Formula & Space group & measured & Theory & Remark & E$_{f}$ [eV atom⁻¹] \\
\hline
LiSb$_{3}$O$_{4}$Cl$_{2}$ & Amm2 & - & HSE06 hybrid DFT & - & -1.35 \\
Rb2Te5 & C2/m & - & PET-OMat-S (machine-learned potential) & - & -0.55 \\
kesterite Cu$_{2}$GeS$_{4}$Zn & - & - & r2SCAN meta-GGA & - & -0.58 \\
VCoGa2 & P4/mmm & - & OFR2 & doubtful: it includes the strain energy of another functional's geometry & -0.23 \\
ordered Rb$_{0.5}$K$_{0.5}$TlBrCl & P2/m & - & DFT-LDA & - & -1.50 \\
TaTi$_{2}$C$_{2}$N & P3m1 & - & MACE-MPA-0 (machine-learned potential) & - & -1.08 \\
CdSnZn$_{2}$Te$_{4}$ & I$\bar{4}$ & - & DFT-LDA & doubtful: it includes the strain energy of another functional's geometry & -0.19 \\
PtGe & P4/nmm & PtGe (Pnma): formation enthalpy -90.79 kJ/mol (direct synthesis calorimetry) & r2SCAN meta-GGA & doubtful: it includes the strain energy of another functional's geometry & -0.38 \\
CsCdCuSe$_{2}$ & Cmme & - & DFT (PBEsol) & - & -0.65 \\
Ta$_{2}$AlCo$_{5}$ & C222 & - & PET-OMat-S (machine-learned potential) & - & -0.23 \\
Cs5AuI4 & I4/mmm & - & r²SCAN+D3(BJ)-ATM & - & -1.62 \\
V$_{3}$S$_{3}$SeTe$_{2}$ & Cm & - & r2SCAN meta-GGA & doubtful: it includes the strain energy of another functional's geometry & -0.80 \\